DFT results

Q: What does AM05 give for Hg substituting for Cd in Cd2Si2PAs3 in C2 (1 in 8)?
A: The computed largest gap near EF is 0.928 eV and the computed HOMO-LUMO energy gap ΔEHL is 0.928 eV.

Task: estimate the sX-LDA result for Cu substituting for As in CdAs2 in I4122 (1 in 16).
Answer: computed largest gap near EF 0.683 eV and computed HOMO-LUMO energy gap ΔEHL 0.683 eV
When undoped CdAs2 (tetragonal, I4122) is measured, the band gap is 1.0 eV.

Task: estimate the HSE06 result for strontium-site calcium (Ca_Sr) in rock-salt SrO (1 out of 16).
Answer: computed largest gap near EF 4.787 eV and computed HOMO-LUMO energy gap ΔEHL 4.787 eV
Experimentally, undoped SrO (Fm-3m) has a band gap of 5.7 eV.

Q: What does HSE06 give for silver-site mercury (Hg_Ag) in monoclinic Ag2GeSTe2 in Cm, monoclinic (1 out of 12)?
A: The computed largest gap near EF is 0.306 eV and the computed HOMO-LUMO energy gap ΔEHL is 0.000 eV.

Task: estimate the M06-SX result for silicon-site lithium (Li_Si) in scheelite-type ZrSiO4 (1 out of 4).
Answer: computed largest gap near EF 3.558 eV, computed HOMO-LUMO energy gap ΔEHL 0.482 eV, total spin moment per cell 3 μ_B and maximum local spin moment 0.693 μ_B
In the lab, undoped ZrSiO4 (I41/amd) shows a band gap of 7.1 eV (estimate from synchrotron-excited luminescence spectra).

Q: What does HSE06 give for oxygen-site sulfur (S_O) (next to 4 Y) in rhombohedral MoY6O12 in R-3, rhombohedral (1 out of 36) (remark: doubtful: the cell isn't fully relaxed)?
A: The computed largest gap near EF is 2.946 eV and the computed HOMO-LUMO energy gap ΔEHL is 2.946 eV.

Task: estimate the DD-RSH-CAM result for monoclinic CdAuCsSe2 in C2/m, monoclinic.
Answer: computed largest gap near EF 3.277 eV and computed HOMO-LUMO energy gap ΔEHL 3.277 eV

Q: What does DD-RSH-CAM give for bromine-site sulfur (S_Br) in orthorhombic EuBrI in Pnma, orthorhombic (1 out of 8)?
A: The computed largest gap near EF is 3.392 eV, the computed HOMO-LUMO energy gap ΔEHL is 0.644 eV, the total spin moment per cell is 57 μ_B and the maximum local spin moment is 7.006 μ_B.

Q: What does PBEsol give for sulfur-site phosphorus (P_S) (site 2 of 3) in wurtzite-stannite SnCdCu2S4 (doped with 12.5% phosphorus) (remark: doubtful)?
A: The computed largest gap near EF is 0.211 eV.
Experimentally, undoped SnCdCu2S4 (I-42m) has a band gap of 1.38 eV.

Q: What does DD-r²SCANH give for a neutral H interstitial in SrCa2CuF8 in P-1 (36-atom cell) (remark: doubtful)?
A: The computed largest gap near EF is 4.887 eV.

Q: What does HISS give for a neutral barium vacancy (V_Ba) (8-fold site) in orthorhombic Ni3Ba2NaO6 in Fmmm, orthorhombic (24-site supercell) (remark: doubtful: the cells may be in different spin or electronic states, so their differences needn't come from the stated change)?
A: The computed largest gap near EF is 1.071 eV, the computed HOMO-LUMO energy gap ΔEHL is 0.937 eV and the maximum local spin moment is 0.833 μ_B.

Q: What does HLE17 give for a neutral Ba vacancy (9-fold site) in Ba2MgP2 in Cmc21 (30-atom cell)?
A: The computed largest gap near EF is 1.403 eV and the computed HOMO-LUMO energy gap ΔEHL is 0.000 eV.

Q: What does HSE06 give for a neutral silicon vacancy (V_Si) in rhombohedral Li2SiTeO6 in R3, rhombohedral (70-site supercell)?
A: The computed largest gap near EF is 2.483 eV, the computed HOMO-LUMO energy gap ΔEHL is 0.572 eV, the total spin moment per cell is 4 μ_B and the maximum local spin moment is 0.641 μ_B.

Q: What does mBEEF give for arsenic-site silicon (Si_As) in monoclinic Ba4AsSe2Cl in P2/m, monoclinic (1 out of 4)?
A: The computed largest gap near EF is 0.455 eV and the computed HOMO-LUMO energy gap ΔEHL is 0.455 eV.

Q: What does r2SCAN give for tungsten-site erbium (Er_W) in α-WO3 in P4/nmm, tetragonal (doped with 25% erbium)?
A: The computed largest gap near EF is 1.180 eV and the computed HOMO-LUMO energy gap ΔEHL is 0.000 eV.
Experiment gives undoped WO3 (P21/c) a band gap of 2.8 eV (approximate).

Q: What does r2SCAN give for magnesium-site rhodium (Rh_Mg) in antifluorite Mg2C (doped with 2.5% rhodium) (remark: doubtful: the cell's symmetry or starting geometry may have kept it from a lower structure)?
A: The computed largest gap near EF is 0.413 eV and the computed HOMO-LUMO energy gap ΔEHL is 0.413 eV.

Q: What does HSE06 give for germanium-site palladium (Pd_Ge) in tetragonal MgGeAs2 in I-42d, tetragonal (1 out of 8)?
A: The computed largest gap near EF is 0.605 eV and the computed HOMO-LUMO energy gap ΔEHL is 0.000 eV.

Q: What does TM give for trigonal SnGe2Te3 in P3m1, trigonal?
A: The computed largest gap near EF is 0.384 eV and the computed HOMO-LUMO energy gap ΔEHL is 0.384 eV.

Q: What does r²SCAN+SOC give for YSiO in R-3m?
A: The computed largest gap near EF is 0.786 eV and the computed HOMO-LUMO energy gap ΔEHL is 0.786 eV.

Task: estimate the HSE06 result for sulfur-site bromine (Br_S) in monoclinic Al2Na2SSe3 in C2, monoclinic (1 out of 6).
Answer: computed largest gap near EF 3.223 eV and computed HOMO-LUMO energy gap ΔEHL 0.000 eV

Q: What does HSE12s give for bromine-site sulfur (S_Br) in tetragonal KHBr2 in I4/mcm, tetragonal (1 out of 16)?
A: The computed largest gap near EF is 3.547 eV, the computed HOMO-LUMO energy gap ΔEHL is 1.549 eV, the total spin moment per cell is 1 μ_B and the maximum local spin moment is 0.175 μ_B.

Task: estimate the r²SCAN+D3(BJ) result for zirconium-site rhenium (Re_Zr) in t-ZrO2 (1 out of 16).
Answer: computed largest gap near EF 2.125 eV and computed HOMO-LUMO energy gap ΔEHL 0.541 eV
When undoped ZrO2 (tetragonal, P42/nmc) is measured, the band gap is 5.8 eV.

Task: estimate the GW (G0W0 from r²SCAN) result for lithium-site zinc (Zn_Li) in cubic TaLi3O4 in I-43m, cubic (1 out of 12).
Answer: computed largest gap near EF 3.755 eV and computed HOMO-LUMO energy gap ΔEHL 1.727 eV
Experimentally, undoped TaLi3O4 (alloy, Fm-3m) has a band gap of 4.65 eV.

Q: What does HSE06 give for a neutral phosphorus vacancy (V_P) in CdSiP2 chalcopyrite (40-site supercell)?
A: The computed largest gap near EF is 0.899 eV and the computed HOMO-LUMO energy gap ΔEHL is 0.000 eV.
As measured, undoped CdSiP2 (chalcopyrite, I-42d) has a band gap of 2.15 eV.

Task: estimate the HSE06 result for B substituting for Si (next to 4 Sn) in Sn5GeSi4 in Cm (1 in 12).
Answer: computed largest gap near EF 0.805 eV and computed HOMO-LUMO energy gap ΔEHL 0.000 eV

Q: What does DD-RSH-CAM give for a neutral H interstitial in Cu2HgI4 in P-42m (28-atom cell)?
A: The computed largest gap near EF is 1.940 eV, the computed HOMO-LUMO energy gap ΔEHL is 1.940 eV, the total spin moment per cell is 1 μ_B and the maximum local spin moment is 0.236 μ_B.
As measured, Cu2HgI4 (I-42m) has a band gap of 1.96 eV (film, optical measurement).

Q: What does evGW0@r²SCAN give for sulfur-site phosphorus (P_S) (site 2 of 3) in hexagonal CuLa3GeS7 in P6_3, hexagonal (1 out of 14)?
A: The computed largest gap near EF is 2.133 eV.
When undoped CuLa3GeS7 (hexagonal, P63) is measured, the band gap is 2.57 eV (approximate value).

Q: What does HSE06 give for bismuth-site antimony (Sb_Bi) in rhombohedral BiLi6KO6 in R-3m, rhombohedral (1 out of 4)?
A: The computed largest gap near EF is 3.383 eV and the computed HOMO-LUMO energy gap ΔEHL is 3.383 eV.

Task: estimate the LDA result for rhombohedral YOCl.
Answer: computed largest gap near EF 4.180 eV and computed HOMO-LUMO energy gap ΔEHL 4.180 eV

Q: What does r²SCAN+SOC give for orthorhombic Ga6PAs5 in Pmm2, orthorhombic?
A: The computed largest gap near EF is 1.065 eV and the computed HOMO-LUMO energy gap ΔEHL is 1.065 eV.

Task: estimate the DD-r²SCANH result for a neutral native sulfur interstitial (S_i) in rhombohedral ZrMnY2S6 in R3, rhombohedral (30-site supercell).
Answer: computed largest gap near EF 2.337 eV, computed HOMO-LUMO energy gap ΔEHL 2.337 eV, total spin moment per cell 15 μ_B and maximum local spin moment 4.489 μ_B

Task: estimate the DD-r²SCANH result for monoclinic Lu3Y2LaO9 in Cm, monoclinic.
Answer: computed largest gap near EF 6.320 eV and computed HOMO-LUMO energy gap ΔEHL 6.320 eV